In the lab, ZnAu (Pm-3m) shows a volume of 15.48 Å³/atom (diffraction). Within PET-OMat-S (machine-learned potential), CsCl-type ZnAu is found to have a volume of 16 Å³/atom. GeSiC2 [P-6m2, no. 187] (at 8 GPa) was studied in revPBE+D3(BJ), where its volume equals 12 Å³/atom. As measured, unstrained SnAuSc (F-43m) has a volume of 22.04 Å³/atom (diffraction). Within RPBE, half-Heusler SnAuSc (+3% uniaxial deformation along [001]) is found to have a volume of 24 Å³/atom. Within EAM (force field), PtCu3Al8 [C222] (-1.5% biaxial strain in the (001) plane) is found to have a volume of 16 Å³/atom. Within PET-OMat-S (machine-learned potential), Al4AsSb3 [Cm, no. 8] (at 0.5 GPa) is found to have a volume of 28 Å³/atom. Within PET-MAD-S 1.6 (machine-learned potential), Ge5C3 [Cm, no. 8] (-1.5% equibiaxial strain in (001)) is found to have a volume of 14 Å³/atom. In experiments on LaP (Fm-3m), the volume is 27.34 Å³/atom (diffraction). Within PBEsol, rock-salt LaP [Fm-3m] is found to have a volume of 27 Å³/atom. InCuPb2 [P4/mmm, no. 123] was studied in vdW-DF-C09, where its volume equals 24 Å³/atom. Within PET-OMat-S (machine-learned potential), ZnFe3Na4As4 [Pmm2, no. 25] (+1% uniaxial deformation along [100]) is found to have a volume of 19 Å³/atom. Si3GeO8 [R-3, no. 148] was studied in PBE, where its volume equals 8 Å³/atom. Within WC, W3HfC2 [P63/mmc, no. 194] is found to have a volume of 13 Å³/atom. In the lab, BeO (P63mc) shows a volume of 6.90 Å³/atom (diffraction). Within PET-OMAD-S (machine-learned potential), zincblende beryllia is found to have a volume of 7 Å³/atom. Within rev-vdW-DF2, ZnPbS2 [P-6m2, no. 187] (at 1.5 GPa) is found to have a volume of 26 Å³/atom. In experiments on CdAg (Pm-3m), the volume is 18.46 Å³/atom (diffraction). Within LDA, CsCl-type CdAg is found to have a volume of 17 Å³/atom. Sb2GaP2As [P3m1, no. 156] was studied in PET-OMat-S (machine-learned potential), where its volume equals 30 Å³/atom. As measured, Cd2CaAs2 (P-3m1) has a volume of 23.99 Å³/atom (diffraction). Cd2CaAs2 [P-3m1, no. 164] was studied in r2SCAN, where its volume equals 24 Å³/atom.